Calculated properties

Task: estimate the DFT (LDA) result for Bi substituting for Sn in Ti2Sn (P63/mmc) (1 in 12) (remark: doubtful: it includes the strain energy of another functional's geometry).
Answer: substitutional energy 0.90 eV

Q: What does DFT (r2SCAN) give for a (100)-oriented surface of IrBiS (Pca2_1, #29) (9.2 Å film)?
A: The CBM depth below vacuum is 4.56 eV.

Q: What does DFT-PBEsol give for a (100)-oriented surface of tetragonal CePdAl3 (4.3 Å film)?
A: The surface energy per unit area is 1.52 J m⁻².

Q: What does optB88-vdW give for P substituting for S (4-fold site) in V3S4 (P63/m) (1 in 16) (remark: doubtful: it includes the strain energy of another functional's geometry)?
A: The substitutional energy is 1.46 eV.

Task: estimate the DFT-PBEsol result for Ta4Cr7Mo (P2/m, #10) (far pair).
Answer: density of states within about 0.4 eV of the Fermi energy 1.055 states/eV per atom and pairwise interaction energy ΔE_int (positive = repulsive) -0.009 eV

Q: What does hybrid DFT (HSE06) give for a substitutional H impurity at the O site (site 1 of 2) in Mg2SiO4 (magnesium orthosilicate) (P-3m1, #164) (1 in 24)?
A: The theoretical largest eigenvalue gap in the neighborhood of the Fermi level is 3.778 eV, the theoretical highest occupied to lowest unoccupied eigenvalue gap is 2.302 eV, the total spin moment m_s of the cell is 1 μ_B and the maximum spin magnetic moment on a single atom is 0.292 μ_B.
Experimentally, undoped Mg2SiO4 (forsterite, Pnma) has a band gap of 8.7 eV (300 K, normal-incidence specular reflectance).

Task: estimate the optPBE-vdW result for a substitutional Mo impurity at the vanadium site in CsVCl6 (F-43m, #216) (1 in 4).
Answer: theoretical largest eigenvalue gap in the neighborhood of the Fermi level 0.759 eV and theoretical highest occupied to lowest unoccupied eigenvalue gap 0.000 eV

Q: What does PET-OMat-S (machine-learned potential) give for a neutral missing Cr atom in TaWCr4 (F-43m, #216) (24-atom cell, from the pure elements)?
A: The defect formation enthalpy ΔH_f is 2.21 eV.

Q: What does SevenNet-l3i5 (machine-learned potential) give for CrMoPt2Ni12 (Cmmm, #65)?
A: The ΔE_f is -0.09 eV atom⁻¹.

Task: estimate the hybrid DFT (HSE06) result for a substitutional Sr impurity at the La site (site 1 of 2) in La4MnOSe6 (P6_3mc, #186) (1 in 8) (remark: doubtful).
Answer: theoretical highest occupied to lowest unoccupied eigenvalue gap 0.000 eV

Q: What does HSE12 give for a (11-20)-oriented surface of EuAl2Ge2 (P-3m1, #164) (4.2 Å film)?
A: The magnetic moment per atom is 1.40 μ_B/atom.

Task: estimate the DFT-PBEsol result for a substitutional Rh impurity at the Ti site in Sn2TiO4 (P4_2/mbc, #135) (1 in 4).
Answer: theoretical largest eigenvalue gap in the neighborhood of the Fermi level 0.656 eV and theoretical highest occupied to lowest unoccupied eigenvalue gap 0.000 eV
In the lab, undoped Sn2TiO4 (P42/mbc) shows a band gap of 1.5 eV (powder, surface photovoltage spectroscopy).

Task: estimate the mBEEF result for La2Pd3PtAgGa3 (Cm, #8).
Answer: density of states within about 0.4 eV of the Fermi energy 0.547 states/eV per atom

Q: What does RS-DDH give for BaSr2MgSi2O8 (P-3m1, #164)?
A: The theoretical largest eigenvalue gap in the neighborhood of the Fermi level is 7.975 eV and the theoretical highest occupied to lowest unoccupied eigenvalue gap is 7.975 eV.

Task: estimate the DFT (r2SCAN) result for a (010)-oriented surface of Sc7Rh2Se2 (Imm2, #44) (21.0 Å film).
Answer: WF 3.77 eV

Task: estimate the DFT (r2SCAN) result for Zn substituting for Ga in ZrNbGa (I4/mmm) (1 in 10).
Answer: cell length a 3.853 angstrom, lattice parameter c 15.25 angstrom, average distance from the dopant site to its 9 nearest neighbors 2.817 angstrom and relative change in volume per atom -0.033 %

Task: estimate the r²SCAN+SOC result for a (110)-oriented surface of ZrTiMoPd (F-43m, #216) (4.5 Å film).
Answer: density of states within about 0.2 eV of the Fermi energy 0.716 states/eV per atom

Q: What does DFT (r2SCAN) give for a substitutional W impurity at the Hf site (site 1 of 3) in Hf3VN4 (R-3m, #166) (5.56% W)?
A: The density of states within about 0.4 eV of the Fermi energy is 0.381 states/eV per atom.

Task: estimate the DFT (r2SCAN) result for a neutral missing Si atom in ordered Si0.5Ge0.5 (P3m1, #156) (36-atom cell).
Answer: average outward movement of the atoms coordinating the defect site -0.166 angstrom and largest displacement of a host atom 0.232 angstrom

Task: estimate the DFT (r2SCAN) result for CaO3 (Aea2, #41).
Answer: atomic volume 12.1 Å^3/atom

Q: What does r²SCAN+rVV10 give for a neutral missing Ni atom (site 2 of 2) in CuNi2TeO6 (R3, #146) (40-atom cell)?
A: The maximum spin magnetic moment on a single atom is 1.675 μ_B.

Q: What does rev-vdW-DF2 give for a (001) film of ZrPdIn2 (about 10 Å thick (on the ordered crystal's own axes), with Tl for the outermost In)?
A: The density of states within about 0.2 eV of the Fermi energy is 0.580 states/eV per atom.

Task: estimate the PET-OMat-S (machine-learned potential) result for a neutral Nb antisite on the Co site in TiNbMoCo (F-43m, #216) (32-atom cell, from the pure elements).
Answer: defect formation enthalpy ΔH_f 0.91 eV

Q: What does PBEsol+DMFT give for TaFe4Zn (F-43m, #216)?
A: The largest local d moment surviving at long times in the paramagnet is 0.992 μ_B and the max. instantaneous d moment is 1.998 μ_B.

Task: estimate the hybrid DFT (HSE06) result for a slab model of the (11-20) surface of TaCo2NiSi5 (about 8 Å thick (on the ordered crystal's own axes)).
Answer: theoretical band gap 0.00 eV

Task: estimate the SOGGA result for 1T'-tantalum ditelluride (remark: doubtful: a reported test of magnetic order or of stability may not show what is said of it).
Answer: density of states within about 0.4 eV of the Fermi energy 0.403 states/eV per atom

Task: estimate the hybrid DFT (HSE06) result for a substitutional Re impurity at the Al site (next to 1 N) in Al6C3N2 (R-3m, #166) (1 in 24).
Answer: theoretical largest eigenvalue gap in the neighborhood of the Fermi level 0.230 eV and theoretical highest occupied to lowest unoccupied eigenvalue gap 0.000 eV

Q: What does WC give for a slab model of the (0001) surface of AuCu2Sn4 (about 9 Å thick (on the ordered crystal's own axes), with Bi for the outermost Sn)?
A: The WF is 4.27 eV.

Q: What does AM05 give for a neutral Ag antisite on the Au site in AuAgIn (I4mm, #107) (27-atom cell)?
A: The density of states within about 0.4 eV of the Fermi energy is 0.327 states/eV per atom.

Q: What does DFT-PBEsol give for Se substituting for S (site 2 of 2) in Sc3InS6 (R3) (1 in 24)?
A: The substitutional energy is 0.43 eV.

Task: estimate the hybrid DFT (HSE06) result for a neutral In antisite on the As site (site 2 of 2) in InAl4As2Sb3 (Cm, #8) (30-atom cell, from the pure elements) (remark: doubtful: it includes the strain energy of another functional's geometry).
Answer: defect formation enthalpy ΔH_f 3.33 eV

Q: What does hybrid DFT (HSE06) give for a (100)-oriented surface of LaO2 (Immm, #71) (11.1 Å film)?
A: The CBM depth below vacuum is 1.86 eV.